Computed values

TiMo2In2C2 (space group P3m1) / r²SCAN / shear modulus 84 GPa / Young's modulus 212 GPa
La3Cu5 (space group Pnma) / r²SCAN / energy of formation -0.15 eV/atom
W3C15As2O15 (space group P-1) / r2SCAN+rVV10 / energy of formation -0.65 eV/atom
Ca4LaRu2ICl (space group I4/mcm) / GGA-PBEsol / computed band gap 0.00 eV
Sr4Bi6O13 (space group Amm2), spin polarisation off / HSE06 / computed band gap 3.17 eV
Nb3V (space group Fm-3m) / r2SCAN+rVV10 / shear modulus 41 GPa / Young's modulus 114 GPa
SeO2 (space group Pbcm) / r²SCAN / electronic permittivity by r2SCAN 3.70
Rb3Ac2AuS4 (space group P2/m) / HSE06 / computed band gap 0.65 eV
CoScO3 (space group Pnma) / r²SCAN / density 5.47 g/cm³ / energy above competing phases 31 meV/atom / cohesive energy 6.02 eV/atom
NdBN3H3(11-22) (space group P63/m) / r²SCAN / surface energy 0.83 J/m2
Pb3Zr2TiO12 (space group Pc) / HSE06 / computed least direct gap 1.63 eV
MoAs2S (space group P-1) / r²SCAN / energy of formation -0.44 eV/atom
BiAl(BO3)2 (space group P-31c) / HSE06 / computed band gap 5.57 eV
CoAl3(10-13) (space group P63/mmc), spin polarisation off / r²SCAN / surface energy 1.58 J/m2
LiBaAl3N4 (space group P42/m) / an estimate of Ce³⁺'s light (PBEsol ΔSCF and a learned potential's force constants, scaled to measurement) / estimated energy of Ce³⁺'s 5d-4f emission 2.20 eV
Ca7Mn8Si17O48(011) (space group P1) / r2SCAN+U (remark: perhaps lowered by a distortion) / surface energy 0.92 J/m2